| compound | space group | experimental value | functional | computed Eg [eV] |
|---|---|---|---|---|
| Al4BaS7 | Pmn21 | - | r²SCANh | 4.2 |
| AgTl2I3 | R-3 | - | hybrid DFT (HSE06) | 3.1 |
| CoNi6O8 | Immm | - | DFT (r2SCAN) | 0.4 |
| (POCl3)(Cl2) | Cm | - | PBE+D3 | 2.9 |
| Rh2Pd2PtIn6 | P4/mmm | - | DFT (PBE) | 0.0 |
| Pt2Pd6Se | Cmmm | - | DFT (PBE) | 0.0 |
| RbSn2Br5 | I4/mcm | band gap = 3.08 eV (powder, diffuse reflectance) | HSEsol | 3.0 |
| InLiF4 | I41/a | - | hybrid DFT (HSE06) | 6.8 |